MgScAu4Zn2 (R3m), R3m order with 50% unlike pairs; PBEsol; volume per atom: 16.7 Å^3/atom
TaRhCoCu (F-43m); r2SCAN-L; volume per atom: 13.5 Å^3/atom
RhB (P63/mmc); PBEsol; volume per atom: 10.0 Å^3/atom
Bi2Se3 (R-3m), at 2 GPa; PET-MAD-S 1.6 (machine-learned potential); volume per atom: 26.5 Å^3/atom; vs experiment: Bi2Se3 (R-3m) at ambient pressure: volume = 28.38 Å³/atom (diffraction)
KNa2AgO2 (I4/mmm); r2SCAN; volume per atom: 17.3 Å^3/atom
tin telluride (SnTe) (I4/mmm); SCAN+rVV10; volume per atom: 32.4 Å^3/atom; vs experiment: SnTe (Fm-3m): volume = 31.55 Å³/atom (diffraction)
K2ZrTiO6 (Cm), +1.6% uniaxial strain along [100]; r2SCAN; volume per atom: 13.5 Å^3/atom
CoRh3Bi4P4 (P1), -3% biaxial strain in the (100) plane; r2SCAN; volume per atom: 18.4 Å^3/atom
CdMg4Se3Te2 (Cm); BEEF-vdW; volume per atom: 30.5 Å^3/atom
BaSr2MgAs2O (I4mm); HSE06; volume per atom: 26.7 Å^3/atom
LiBi4Nb3O14 (C2/c); PBEsol; volume per atom: 13.4 Å^3/atom; vs experiment: volume = 13.56 Å³/atom (293 K, diffraction)
Cu8FeCo (Cmmm); PBEsol; volume per atom: 11.2 Å^3/atom